Calculated properties

According to PET-OMAD-S (machine-learned potential), Li2AlGaTe4 (space group I-4) has a bulk modulus of 28 GPa.

According to PBEsol, TiAl3-type TaGa₃ has a bulk modulus of 141 GPa.

At the PBEsol level, Be₂AlRh₃ (space group P3̄m1) shows a bulk modulus of 220 GPa.

According to PBEsol, hexagonal diamond elemental silicon has a bulk modulus of 94 GPa. When Si (Fd-3m) is measured, the bulk modulus is 99 GPa (experimental reference value).

According to PBEsol, alpha-aluminum trifluoride (space group R3̄c) has a bulk modulus of 40 GPa. In the lab, it shows a bulk modulus of 53.06 GPa (powder, 295 K, diamond-anvil X-ray diffraction).

At the PET-OMAD-S (machine-learned potential) level, heazlewoodite-type nickel subselenide shows a bulk modulus of 120 GPa.

At the PBEsol level, InBN2 (space group P-4m2) (+1% biaxial strain in the (001) plane) shows a bulk modulus of 209 GPa.

According to PET-OMat-S (machine-learned potential), AgCuAl (space group F4̄3m) has a bulk modulus of 86 GPa.

According to PET-OMAD-S (machine-learned potential), rocksalt rubidium bromide (space group Fm3̄m) (at 1.5 GPa) has a bulk modulus of 21 GPa. As measured, RbBr (rocksalt, Fm-3m) at ambient pressure has a bulk modulus of 13 GPa (293 K).

At the PBEsol level, HfTaNb₂N₄ (space group P4mm) shows a bulk modulus of 321 GPa.

At the PBEsol level, LiAgGe (space group P6₃/mmc) shows a bulk modulus of 69 GPa.

According to PBEsol, bcc tantalum metal has a bulk modulus of 210 GPa. Measurements on it find a bulk modulus of 196.3 GPa.

According to PET-OMat-S (machine-learned potential), HfNbC₂ (space group P4/mmm) has a bulk modulus of 258 GPa.

At the PBEsol level, InBP2 (space group P3m1) shows a bulk modulus of 88 GPa.

At the PBEsol level, ZrWC (space group P3m1) shows a bulk modulus of 231 GPa.

At the rev-vdW-DF2 level, AlBN₂ (space group Cm) ((001) plane strained biaxially by +1%) shows a bulk modulus of 201 GPa.

According to PBEsol, AlB2-type HfB2 (space group P6/mmm) has a bulk modulus of 266 GPa. Experimentally, HfB2 (P6/mmm) has a bulk modulus of 282 GPa (powder, radial X-ray diffraction under pressure).

According to PBEsol, InScAl₂N₄ (space group R3̄m) has a bulk modulus of 224 GPa.

According to PBEsol, carborundum (space group P3m1) has a bulk modulus of 206 GPa. As measured, SiC (phase not stated) has a bulk modulus of 227 GPa.

According to PET-MAD-S 1.6 (machine-learned potential), NbWMo₂ (space group Fm3̄m) has a bulk modulus of 182 GPa.

According to LDA, rocksalt barium monotelluride has a bulk modulus of 36 GPa. Experimentally, it has a bulk modulus of 29.4 GPa.

According to PBEsol, MoRu₂Al (space group Fm3̄m) has a bulk modulus of 266 GPa.

According to PBE, rocksalt lead(II) selenide (space group Fm3̄m) (at 4 GPa) has a bulk modulus of 64 GPa. In the lab, PbSe (clausthalite, Fm-3m) at ambient pressure shows a bulk modulus of 54 GPa.

According to PBEsol, LaYS2 (space group P4/mmm) has a bulk modulus of 95 GPa.